Calculated properties

* AlB2-type magnesium diboride(10-11) (P6/mmm), film thickness 10.6 Å: r2SCAN+rVV10 surface energy per unit area 2.10 J/m2
* HfNb₃C₂N₂ (Cm): optB88-vdW density of states within about 0.2 eV of the Fermi energy 0.380 states/eV per atom
* ZrMn₆Ge₆ (P6/mmm): HSEsol (remark: doubtful: the cell isn't fully relaxed) density of states within about 0.4 eV of the Fermi energy 0.492 states/eV per atom, electron spin polarization in an energy window around EF -24.19 %, highest spin magnetic moment among all atomic sites 3.284 μ_B [lab value: ordered moment 2.15 μB (for Mn, 2 K, neutron powder diffraction)]
* Sr₅Ga₅Bi (P-6m2), neutral antisite bismuth on the gallium sublattice (12-fold site), 33 atoms per supercell, pure elements as reference: DFT-HSE06 (remark: doubtful: it includes the strain energy of another functional's geometry) E_form 0.87 eV